DFT results

spinel zinc gallate / DFT-r2SCAN / lowest zone-centre optic mode frequency (negative when imaginary): 133.6 cm⁻¹ / average κL at 300 K: 24.14 W m-1 K-1 / average κL at 300 K (isotopically pure): 24.54 W m-1 K-1; vs measured: thermal conductivity = 19.46 W/(m K) (polycrystal, 295 K)
ordered Zn0.8Cd0.2S in I-4m2, no. 119 / PET-OMAD-S (machine-learned potential) (remark: without LO-TO splitting) / maximum zone-center phonon frequency (no LO-TO splitting): 329 cm⁻¹
CsHSe3 in P21 / DFT-HSE06 / volume: 34 A^3/atom
Cu7Si in Fm-3m, no. 225 / DFT (LDA) / DOS within ~0.2 eV of EF: 0.266 states/eV per atom